Calculated properties

CoAl in P213, +0.5% uniaxial strain along [001] | EAM (force field) | volume per atom: 14.0 Å³/atom
triclinic BiSbAs2O10 in P-1, under biaxial strain of +1% in the (100) plane | PBE | directionally averaged hole effective mass (harmonic mean): 2.624 m0 | E_strain: 0.904 meV/atom | avg. in-plane stress (+ = tension): 1.265 GPa
monoclinic Zn3Cd4BeTe8 in Pm, under biaxial strain of -1% in the (100) plane | PBE+D3(BJ) | calculated band gap: 1.36 eV
In3SbBi2 in Pmm2 | PBE (remark: doubtful: it includes the strain energy of another functional's geometry) | ΔEf: 0.01 eV atom⁻¹
rhombohedral SnCdSSe in R3m, fixed PbSnSSe cell | SevenNet-l3i5 (machine-learned potential) | elastic modulus C11: 26.80 GPa | elastic modulus C12: 31.67 GPa | elastic modulus C13: 0.08 GPa | elastic modulus C33: 11.09 GPa | elastic modulus C44: -8.32 GPa
monoclinic Cu7Ni in C2/m, biaxially strained by +2.4% in the (001) plane, cell otherwise fixed | LDA | density of states within about 0.2 eV of the Fermi energy: 0.366 states/eV per atom | E_strain: 17.20 meV/atom | avg. in-plane stress (+ = tension): 9.976 GPa
triclinic FeYGeO5 in P1 | PBE+U | largest local spin magnetic moment μ_spin: 4.170 μB
ZrTi3MoN5 in R3m, -0.8% biaxial strain in the (0001) plane | PET-OMat-S (machine-learned potential) | E_strain: 1.398 meV/atom | avg. in-plane stress (+ = tension): -2.840 GPa
tetragonal Pb2ZnO3 in P4/nmm, fixed ZnSn2O3 cell | rev-vdW-DF2 | average nearest-neighbor distance: 2.197 Å | ⟨dNN⟩ (Pb site, 4-fold coordination): 2.304 Å
Ge8S2Se5Te in Pm, +2% uniaxial strain along [100] | LDA | directionally averaged hole effective mass (harmonic mean): 0.458 m0
orthorhombic CrLi2O4 in Cmcm | PBEsol | density: 2.895 g/cm^3 | average nearest-neighbor distance: 1.747 Å | lattice constant a: 5.662 Å | cell length b: 8.439 Å | cell parameter along the c axis: 6.236 Å | mean distance between the Li site and its first-shell neighbors: 2.096 Å; vs measured: CrLi2O4 (phenacite structure, R-3): density 2.426 g/cm³
trigonal In2ZnAg2S5 in P3m1, under biaxial strain of +3% in the (0001) plane | PBE+D3(BJ) | calculated band gap: 0.00 eV
tetragonal PdCoFe in I4mm | PBEsol | volume per atom: 12.3 Å³/atom
2H-InAgO2 in P63/mmc, biaxially strained by -3% in the (0001) plane, cell otherwise fixed | PET-OMAD-S+D3(BJ) (machine-learned potential) | E_strain: 21.61 meV/atom | avg. in-plane stress (+ = tension): -8.595 GPa
cubic PbBaO3 | PBE | volume per atom: 17.0 Å³/atom; vs measured: PbBaO3 (C2/m): volume 15.47 Å³/atom (diffraction)
trigonal Hf3S5Se in P3m1 | PBE+D3(BJ) | ΔEf: -1.64 eV atom⁻¹
Mg2Mn3AlS8 in R-3m | PBEsol | ΔEf: -0.87 eV atom⁻¹
LiBiPb2O6 in R3, -1% biaxial strain in the (0001) plane | PBEsol | lattice strain perpendicular to the (0001) planes: 0.899 %
orthorhombic AuBS2 in Pmc21 | rev-vdW-DF2 | density: 5.750 g/cm^3 | average nearest-neighbor distance: 2.031 Å | lattice constant a: 3.057 Å | cell length b: 4.261 Å | cell parameter along the c axis: 12.06 Å | ⟨dNN⟩ (Au site, 5-fold coordination): 2.707 Å
monoclinic PtIrMn3Mo3 in Pm | PET-OMat-S (machine-learned potential) | volume per atom: 13.6 Å³/atom
Ni2CoSn in F-43m | WC (remark: not the ground state) | calculated band gap: 0.00 eV
orthorhombic Nb3Ti2CN4 in Immm | LAK | density of states within about 0.2 eV of the Fermi energy: 0.402 states/eV per atom
cubic AlInC in F-43m | MACE-MPA-0 (machine-learned potential) | volume per atom: 15.9 Å³/atom
monoclinic Al2CuPt in P21 | r²SCAN | density of states within about 0.2 eV of the Fermi energy: 0.239 states/eV per atom